We ran PET-OMat-S (machine-learned potential) on TiFePdSi2 (I-4m2) (remark: without LO-TO splitting) and found that its ω_max(Γ) is 540 cm-1.
We ran MACE-MPA-0 (machine-learned potential) on HgNb2 (P63/mmc) (remark: without LO-TO splitting) and found that its ω_max(Γ) is 174 cm-1.
We ran optB88-vdW on Hf3Al3C5 (#194) (biaxially strained by +2% in the (0001) plane, cell otherwise fixed) and found that its density of states N(E) averaged over approximately EF ± 0.4 eV is 0.088 states/eV per atom.
We ran DFT (PBEsol) on NiAgCuIn (#47) (at the lattice parameters of PtAgCuIn) and found that its density of states N(E) averaged over approximately EF ± 0.2 eV is 0.520 states/eV per atom, its average vF is 5.707 10⁵ m/s and its maximum local spin moment is 0.000 μB.
When LaAgV2O6 (#123) (under 8 GPa pressure) is calculated with WC, the magnetic moment is 0.12 Bohr magnetons per atom.
We ran rev-vdW-DF2 on MgSnGe2O4 (I4mm) and found that its ΔHf is -1.61 eV per atom.
We ran DFT (PBEsol) on a sheet of antimony triiodide (SbI3) (+0.8% in-plane biaxial strain) and found that its E_strain is 0.254 meV/atom and its average in-plane stress (tensile positive) is 0.128 N/m.
We ran DFT (PBE) on half-Heusler ScNiBi ((001) in-plane biaxial strain of -1.6%) and found that its crystal density is 8.695 g/cm^3, its mean nearest-neighbour distance is 2.687 Å, its min. Bi–1NN distance is 2.687 Å, its distance from Bi to its farthest first-shell neighbor is 2.687 Å and its strain perpendicular to the (001) plane is 1.017 %.
We ran rev-vdW-DF2 on NiMo (#187) and found that its ΔHf is 0.13 eV per atom.
We ran PBE+D3(BJ) on Al2SeS (#160) and found that its average volume per atom is 23.0 A^3/atom.
We ran DFT (PBE) on TiRuC (#189) (at the lattice parameters of ZrRuC) and found that its calculated electronic band gap is 0.00 eV.
When cadmium chloride (CdCl2) (#225) is calculated with HSE06@PBE, the calculated electronic band gap is 2.80 eV. Experiment gives CdCl2 (phase not stated) a band gap of 6.7 eV (35 K, approximate, onset of interband transition above exciton peak, reflectance).
We ran DFT (PBE) on bismuth antimonide (BiSb) (#160) ((11-20) in-plane biaxial strain of +1.5%) and found that its average volume per atom is 35.0 A^3/atom.
When MgZnCl4 (P-4m2) (+2% uniaxial strain along [110]) is calculated with r²SCAN+D3(BJ) (remark: doubtful), the c-axis lattice parameter is 10.36 Å.
We ran DFT-LDA on MgHgS2 (R3m) (-0.8% uniaxial strain along [11-20]) and found that its average volume per atom is 23.3 A^3/atom.
We ran PBE+D3 on SnSi5C6 (#156) ((0001) in-plane biaxial strain of -0.8%) and found that its electron effective mass m* is 0.45 mₑ.
When YbSi (Cmcm) (+1.6% uniaxial strain along [100]) is calculated with r2SCAN meta-GGA (remark: doubtful: two programs disagree under PBEsol), the density of states N(E) averaged over approximately EF ± 0.2 eV is 0.307 states/eV per atom, the average vF is 3.669 10⁵ m/s and the E_strain is 1.548 meV/atom.
When hafnium titanate (HfTiO4) (#125) (P4/nbm before relaxation) is calculated with r2SCAN meta-GGA, the calculated electronic band gap is 3.52 eV. In experiments on HfTiO4 (orthorhombic, Pbcn), the optical gap is 3.42 eV (film, as deposited, indirect allowed transition, XPS Hf:Ti 0.48:0.52, optical absorption).
When AlGaSb2 (#156) is calculated with r²SCAN+D3(BJ)-ATM, the average volume per atom is 28.8 A^3/atom.
When beta-nickel monoaluminide (ε_[111] = -2%, uniaxial) is calculated with DFT (PBEsol) (remark: without LO-TO splitting), the ω_max(Γ) is 334 cm-1.
We ran PET-OMat-S (machine-learned potential) on La2CuVO6 (#123) and found that its polycrystalline shear modulus in the Voigt-Reuss-Hill approximation is 27.93 GPa, its Young's modulus (Voigt–Reuss–Hill average) is 79.30 GPa, its C11 is 289.0 GPa, its C12 is 81.79 GPa, its C13 is 133.3 GPa and its C33 is 207.3 GPa.
We ran PBE+D3(BJ) on InGaSe2 (R3m) and found that its compression modulus is 29 GPa.
When Pb2SnS3 (#71) is calculated with r2SCAN meta-GGA, the average volume per atom is 26.0 A^3/atom.
We ran PET-OMat-S (machine-learned potential) on hafnium oxide (HfO2) (#61) and found that its average volume per atom is 13.2 A^3/atom. In the lab, it shows a volume of 11.04 Å³/atom (diffraction).
We ran DFT (PBEsol) on Cd3ZnS3Se (#6) (ε_[010] = +2.25%, uniaxial) and found that its electron effective mass m* is 0.11 mₑ.
We ran BLYP on HfWO4 (Cmmm) and found that its average volume per atom is 12.5 A^3/atom.
We ran DFT (PBE) on AlB3N4 (#115) ((110) in-plane biaxial strain of -3%) and found that its electron effective mass m* is 0.47 mₑ.
We ran r2SCAN meta-GGA on K2WOF4 (Cmcm) and found that its average volume per atom is 17.1 A^3/atom.
When V3GeS4O (P-6m2) is calculated with CHGNet 0.3.0 (machine-learned potential), the average volume per atom is 17.5 A^3/atom.
We ran PBE+U on NbVO5 (Pnma) and found that its maximum local spin moment is 0.000 μB.
We ran Stillinger-Weber (force field) on Zn2SSe (P3m1) (+1.5% biaxial strain in the (0001) plane) and found that its E_strain is 3.923 meV/atom and its average in-plane stress (tensile positive) is 1.945 GPa.
When CsCl-type CaPd (Pm-3m) is calculated with PET-MAD-S 1.6 (machine-learned potential), the ΔHf is -0.68 eV per atom.